At the DFT-PBE level, In$_5$AlP$_6$ (P$\bar{4}$m2, no. 115) (-2.4% axial strain in the [001] direction) shows a mean atomic volume of 25.2 Å³ per atom. According to DFT-PBE, ordered Ga$_{0.75}$Al$_{0.25}$N (P3m1, no. 156) (-1.5% axial strain in the [0001] direction) has a mean atomic volume of 11.4 Å³ per atom. When unstrained BaLaGaO4 (P212121) is measured, the volume is 15.42 Å³/atom (diffraction). At the MACE-MPA-0+D3(BJ) (machine-learned potential) level, BaLaGaO$_4$ (I4mm, no. 107) (+1.5% axial strain in the [001] direction) shows a mean atomic volume of 14.3 Å³ per atom. When unstrained IrSn4 (I41/acd) is measured, the volume is 22.66 Å³/atom (diffraction). According to DFT-PBEsol, PtSn4-type IrSn$_4$ ((001) biaxial strain, ε = -1.5%) has a mean atomic volume of 22.3 Å³ per atom. According to DFT-PBE, GaAl5P3As3 (Cm) has a mean atomic volume of 22.2 Å³ per atom. At the optB88-vdW level, MnFeCoGa (F-43m) shows a mean atomic volume of 11.5 Å³ per atom. At the DFT-PBEsol level, HfZrO4 (P-4m2) (at 8 GPa) shows a mean atomic volume of 10.5 Å³ per atom. According to DFT-PBEsol, ordered YSc$_{0.75}$Ga$_{0.25}$N$_2$ (P2/m, no. 10) has a mean atomic volume of 12.6 Å³ per atom. At the DFT-PBE level, Ti$_2$ScAlO$_6$ (P4/mmm, no. 123) shows a mean atomic volume of 11.0 Å³ per atom. As measured, LiNbO3 (R3c) has a volume of 10.62 Å³/atom (293 K, diffraction). At the MACE-MPA-0 (machine-learned potential) level, LiNbO$_3$ (C2/m, no. 12) shows a mean atomic volume of 12.7 Å³ per atom. In experiments on unstrained CdS (F-43m), the volume is 24.81 Å³/atom (diffraction). According to DFT-r2SCAN, B1 CdS ((001) biaxial strain, ε = +3%) has a mean atomic volume of 21.1 Å³ per atom. At the DFT-PBEsol level, ordered Cd$_{0.5}$Hg$_{0.5}$Se$_{0.75}$Te$_{0.25}$ (Pm, no. 6) shows a mean atomic volume of 30.0 Å³ per atom. According to PET-OMat-S (machine-learned potential), AgCu2Al3 (Fmm2) (+0.8% biaxial strain in the (001) plane) has a mean atomic volume of 15.3 Å³ per atom. Measurements on unstrained GdCo3B2 (P6/mmm) find a volume of 11.29 Å³/atom (diffraction). At the DFT-PBEsol level, GdCo$_3$B$_2$ (P6/mmm, no. 191) (+1.5% axial strain in the [0001] direction) shows a mean atomic volume of 10.6 Å³ per atom. At the GFN1-xTB (tight binding) level, zinc-blende SiGe (F-43m) shows a mean atomic volume of 23.1 Å³ per atom. At the Stillinger-Weber (force field) level, ordered CdSe$_{0.5}$S$_{0.5}$ (Pmn2$_1$, no. 31) shows a mean atomic volume of 26.2 Å³ per atom. According to DFT-PBEsol, MgZn4S3Se2 (R3m) (-0.8% biaxial strain in the (0001) plane) has a mean atomic volume of 20.9 Å³ per atom. According to DFT-PBE, LiCo$_6$P$_4$ (P$\bar{6}$m2, no. 187) has a mean atomic volume of 11.2 Å³ per atom. At the DFT-PBEsol level, Ga$_2$Al$_2$B$_3$As$_7$ (I$\bar{4}$m2, no. 119) (-2.4% axial strain in the [100] direction) shows a mean atomic volume of 18.3 Å³ per atom. At the DFT-PBE level, PbSrTi$_2$O$_6$ (P4/mmm, no. 123) shows a mean atomic volume of 12.4 Å³ per atom. As measured, unstrained MoS2 (R3m) has a volume of 17.68 Å³/atom (diffraction). At the DFT (LDA) level, 3R-MoS$_2$ (R3m, no. 160) (+2% axial strain in the [0001] direction) shows a mean atomic volume of 17.1 Å³ per atom. According to DFT-PBE, ordered Zr$_{0.25}$Ti$_{0.75}$Si$_{0.75}$Ge$_{0.25}$ (Pm, no. 6) ((010) biaxial strain, ε = +1.5%) has a mean atomic volume of 16.4 Å³ per atom. According to DFT-PBEsol, Hf$_2$Ti$_2$VN$_5$ (I4/mmm, no. 139) has a mean atomic volume of 10.1 Å³ per atom. According to Stillinger-Weber (force field), CdZn$_2$S$_2$Se (P3m1, no. 156) has a mean atomic volume of 22.2 Å³ per atom.